Simulation summary

We ran r2SCAN+rVV10 on 2M-tungsten disulphide (#12) (spin polarisation off) and found that its energy of formation is -0.7 eV per atom. Measurements on WS2 (P63/mmc) find a formation enthalpy of -259.4 kJ/mol, or -0.8962 eV/atom (thermochemical tables).
We ran DFT (r2SCAN) on Ba4CaGd3Y4O15 (Pm) and found that its energy of formation is -3.4 eV per atom.
We ran DFT (r2SCAN) on Ge2Si (#5) and found that its energy of formation is 0.0 eV per atom.
When As2K2Ni (#63) is calculated with DFT (r2SCAN), the energy of formation is -0.5 eV per atom.
When Ag2NbO3 (Pma2) is calculated with r2SCAN+rVV10, the energy of formation is -1.7 eV per atom.
When O5Sc2Sn (#14) is calculated with r2SCAN+rVV10, the energy of formation is -3.1 eV per atom.
When Sc4B3Bi (P3m1) is calculated with DFT (r2SCAN), the energy of formation is -0.7 eV per atom.
When SrSc2IrO6 (P21/c) (no spin) is calculated with DFT (r2SCAN), the energy of formation is -2.8 eV per atom.
When C2F3N (#62) is calculated with HSE06+D3, the energy of formation is -0.9 eV per atom.
We ran DFT (r2SCAN) on Zn2MoO5 (C2) and found that its energy of formation is -1.8 eV per atom.
When AsCu2F (#2) is calculated with r2SCAN+rVV10, the energy of formation is -0.7 eV per atom.
When CoSiZn2 (#4) is calculated with DFT (r2SCAN), the energy of formation is -0.1 eV per atom.
When Ti2Si2O7 (Fdd2) is calculated with r2SCAN+U, the energy of formation is -3.1 eV per atom.
When NiRuTaO6 (Pmn21) is calculated with r2SCAN+U, the energy of formation is -2.0 eV per atom.
When Ti4Mn4Al (R-3) is calculated with DFT (r2SCAN), the energy of formation is -0.2 eV per atom.
We ran r2SCAN+U+rVV10 on O2PbTi (#29) and found that its energy of formation is -2.4 eV per atom.
When vanadium dioxide (#63) is calculated with hybrid DFT (HSE06), the energy of formation is -2.6 eV per atom. When VO2 (P21/c) is measured, the formation enthalpy is -2.474 eV/atom (298 K).
We ran r2SCAN+U on BaNi2O6Si (#12) and found that its energy of formation is -2.1 eV per atom.
We ran DFT (r2SCAN) on Ti15CrCu8O4 (R-3m) and found that its energy of formation is -0.9 eV per atom.
When AuBaInO4 (#15) is calculated with DFT (r2SCAN), the energy of formation is -1.6 eV per atom.
When InO5TiY (#12) is calculated with DFT (r2SCAN), the energy of formation is -3.1 eV per atom.
When CoO6RuZr (#33) is calculated with r2SCAN+U, the energy of formation is -2.0 eV per atom.
When Li6FeCr(CO3)2(PO4)2 (Pm) is calculated with r2SCAN+U, the energy of formation is -2.2 eV per atom.
When IrO6YZr (#29) is calculated with DFT (r2SCAN), the energy of formation is -2.6 eV per atom.
When FSiSn (#1) (spin polarisation off) is calculated with r2SCAN+rVV10, the energy of formation is -1.3 eV per atom.
When La2NaO11Sb3 (#201) is calculated with DFT (r2SCAN), the energy of formation is -2.3 eV per atom.
When Ba2Fe3O6(O2) (C2) is calculated with r2SCAN+U, the energy of formation is -2.0 eV per atom.
When Cu2La3O7 (#63) is calculated with r2SCAN+U, the energy of formation is -2.6 eV per atom.
When As2GeSr5 (#14) is calculated with DFT (r2SCAN), the energy of formation is -1.1 eV per atom.
We ran r2SCAN+rVV10 on CaAlC2 (P1) and found that its energy of formation is -0.3 eV per atom.
We ran DFT (r2SCAN) on BaAl(BO3)F2 (P-62c) and found that its energy of formation is -3.5 eV per atom.
We ran r2SCAN+rVV10 on F7IrTe (#14) and found that its energy of formation is -1.9 eV per atom.